With r²SCAN+SOC, we obtain for AuPdCuZr in Pmmm an electronic density of states near the Fermi level (within about 0.2 eV) of 1.007 states/eV per atom and a Fermi velocity averaged over the Fermi surface of 2.871 10⁵ m/s.
With DFT-r2SCAN, we obtain for FeVSb in P6₃/mmc ([11̄00] axis strained uniaxially by +3%) (remark: doubtful: the cells may differ in a second way, such as a distortion that only some of them made, so their differences needn't come from the stated change) an energy difference ΔE with respect to the unstrained lattice of -25.83 meV atom⁻¹ and a uniaxial stress σ (positive in tension) of -0.079 GPa.
Calculations on GaMnGe in P4/nmm with DFT-HSE06 yield a lowest zone-center optical phonon frequency (negative if imaginary) of 81.53 cm^-1.
With MACE-MPA-0 (machine-learned potential), we obtain for Au2ZnGe in Fm-3m a bulk elastic modulus of 96 GPa.
With DFT-r2SCAN, we obtain for RbGaH4 in F-43m a static dielectric constant κ of 5.4.
Calculations on ordered ScAs₀.₂₅Sb₀.₇₅ in Cmmm with DFT-HSE06 yield a lowest zone-center optical phonon frequency (negative if imaginary) of 76.11 cm^-1.
Calculations on ordered In₀.₇₅Al₀.₂₅Bi in R3m with DFT-HSE06 yield an atomic volume of 36.7 Å^3/atom.
Calculations on RhTlF₆ in R3̄ with DFT-HSE06 yield an E_form of -1.83 eV atom⁻¹.
With DFT-PBEsol, we obtain for CsCdAs in P4/nmm (remark: doubtful: the gap is so narrow that the bands may be crossed or inverted) a calculated band gap of 0.14 eV.
Calculations on Ba2Fe2OS2F2 in I4/mmm with PBEsol+DMFT yield a largest long-lived d-shell local moment in the paramagnetic state of 3.806 Bohr magnetons and a largest equal-time local magnetic moment of any d shell of 3.834 Bohr magnetons.
Calculations on ScYAs₂ in R3̄m with DFT-PBEsol yield an E_form of -1.49 eV atom⁻¹.
With DFT (LDA), we obtain for PbCoFeMo in F4̄3m a magnetic moment of 0.69 μB per atom.
Calculations on HfSSe in P3m1 with PET-OMAD-S+D3(BJ) (machine-learned potential) yield an atomic volume of 21.4 Å^3/atom.
Calculations on ordered Sc₀.₂₅Al₀.₇₅N in P3m1 ((0001)-plane biaxial strain: -2%) with DFT-r2SCAN yield a calculated Eg^dir of 3.291 eV.
With vdW-DF-C09, we obtain for BaNaAs in F4̄3m a Hill-averaged shear modulus GH of 9.52 GPa, a Hill-averaged Young's modulus of 25.72 GPa, a C11 of 53.72 GPa, a C12 of 16.29 GPa and a C44 of 5.84 GPa.
With DFT-PBEsol, we obtain for Ge₅S₂Se₂Te in R3m (remark: doubtful: it relaxed to a cell whose proportions differ from the given one's by over 8%) a lowest zone-center optical phonon frequency (negative if imaginary) of 44.43 cm^-1.
With DFT-PBEsol, we obtain for Ga₆PAs₅ in P3m1 (remark: doubtful: two programs disagree under PBEsol) an average ε∞ of 12.62 and a long-wavelength index of refraction (isotropic average) of 3.553.
With DFT-r2SCAN, we obtain for Al₂Ag₂La in I4/mmm (under 1.5 GPa) an a-axis lattice constant of 4.504 Å, a c-axis length of 10.42 Å, a mass density of 6.423 g cm⁻³, a ⟨dNN⟩ of 2.751 Å, a shortest Al–neighbor distance in the first coordination shell of 2.548 Å and a longest center-to-vertex distance in the Al coordination polyhedron of 2.615 Å.
With DD-RSH-CAM, we obtain for ZrSr₆O₈ in Fm3̄m (under 6 GPa) a calculated Eg^dir of 7.030 eV.
Calculations on SnNi₃La₂ in P6̄m2 with DFT-PBEsol yield an atomic volume of 21.0 Å^3/atom.
Calculations on GaCoRuZr in F4̄3m with DFT-PBEsol yield an a-axis lattice constant of 6.108 Å, a mass density of 9.355 g cm⁻³ and a ⟨dNN⟩ of 2.645 Å.
With DFT-HSE06, we obtain for Al₂NiMo in P4mm an electronic density of states near the Fermi level (within about 0.2 eV) of 0.398 states/eV per atom and a Fermi velocity averaged over the Fermi surface of 4.813 10⁵ m/s.
With r²SCAN+D3(BJ), we obtain for chalcopyrite zinc tin nitride in I4̄2d ((001)-plane biaxial strain: -0.5%) an energy difference ΔE with respect to the unstrained lattice of 0.361 meV atom⁻¹ and an average of the two in-plane principal stresses (tension taken as positive) of -0.872 GPa.
With DFT-r2SCAN, we obtain for Cr₂Nb in I4₁/amd an electronic density of states near the Fermi level (within about 0.4 eV) of 1.029 states/eV per atom and a highest zone-center phonon frequency of the computed cell of 408.6 cm^-1.
With DFT-r2SCAN, we obtain for Be₂BaN₂ in I4/mcm an a-axis lattice constant of 5.645 Å, a c-axis length of 8.433 Å, a mass density of 4.532 g cm⁻³ and a ⟨dNN⟩ of 1.906 Å. Experiment gives it a = 5.665, c = 8.394 Å (powder, Rietveld refinement).
With vdW-DF-cx, we obtain for Ir3Zn in Cmmm (remark: without LO-TO splitting) a highest phonon wavenumber at q = 0 (without LO–TO splitting) of 237 cm^-1.
Calculations on Hg₃MgS₂Se₂ in R3m with CAM-B3LYP+SOC yield a calculated band gap of 2.65 eV.
With MACE-MPA-0 (machine-learned potential), we obtain for BiAl₂SbO₈ in Cmmm (remark: without LO-TO splitting) a highest phonon wavenumber at q = 0 (without LO–TO splitting) of 711 cm^-1.
Calculations on LiGaSe₂ (lithium gallium diselenide) in P4̄m2 with HISS yield a calculated Eg^dir of 2.804 eV. Experimentally, LiGaSe2 (Pna21) has a band gap of 3.3 eV (powder, diffuse reflectance).
Calculations on Al₃ZnSc₂ in P6₃/mmc with DFT-r2SCAN yield an E_form of -0.51 eV atom⁻¹.
Calculations on B₃N₂P in C222 with PET-MAD-S 1.6 (machine-learned potential) yield a lowest zone-center optical phonon frequency (negative if imaginary) of 357.0 cm^-1, a κl,avg (300 K) of 58.02 W/m-K and a κl,avg (300 K, no isotope scattering) of 60.29 W/m-K.
With DFT (LDA), we obtain for HfSi₂GeO₈ in Cmm2 an atomic volume of 9.2 Å^3/atom.